Hg$_{2}$Pt [P4/mmm] by DFT-LDA → longitudinal wave velocity v$_{l}$ 3.26 km/s, v$_{T}$ 1.46 km/s, Debye temperature 174 K; vs expt.: Debye temperature 167 K (tetragonal, from two-phase Hg63Pt37 sample, Mössbauer recoil-free fraction)
NaCl-type SeSr by PBE+D3 → mean atomic volume 30.0 Å³ per atom; vs expt.: volume 30.23 Å³/atom (diffraction)
CuAl2O4 [Fd-3m] by r2SCAN meta-GGA → spin moment of copper 0.69 μ_B
Ba2ZrS4 [I4/mmm] by vdW-DF2 → a-axis length 5.075 angstrom, unit cell dimension c 16.171 angstrom; vs expt.: a = 4.854, c = 15.911 Å (single crystal, 100 K, single-crystal X-ray diffraction)
α-As$_{2}$Cd$_{3}$ [I4$_{1}$/acd] by optB88-vdW → formation enthalpy -0.08 eV/atom; vs expt.: formation enthalpy -10 kcal/mol (298 K)
tetragonal RhTi by HSEsol → mean atomic volume 14.2 Å³ per atom; vs expt.: volume 14.95 Å³/atom (diffraction)
IrSi3 [P63mc] by BLYP → a-axis length 4.858 angstrom, unit cell dimension c 6.712 angstrom; vs expt.: a = 4.35, c = 6.63 Å (hexagonal)
defect stannite HgIn$_{2}$Te$_{4}$ by PBE+D3 → a-axis length 6.200 angstrom, unit cell dimension c 12.558 angstrom; vs expt.: a = 6.186, c = 12.37 Å (defect stannite)
CoGa$_{3}$ [P4$_{2}$/mnm] by rev-vdW-DF2 → a-axis length 6.234 angstrom, unit cell dimension c 6.448 angstrom; vs expt.: a = 6.23, c = 6.431 Å (tetragonal)
L21 GaHfNi$_{2}$ by AM05 → formation enthalpy -0.59 eV/atom
α-MoSi$_{2}$ by r2SCAN+rVV10 → a-axis length 3.196 angstrom, unit cell dimension c 7.810 angstrom; vs expt.: a = 3.19, c = 7.83 Å (C11b)
Heusler InNi$_{2}$Ti by r2SCAN meta-GGA → formation enthalpy -0.37 eV/atom; vs expt.: formation enthalpy -114 kJ/mol (298 K, direct reaction calorimetry)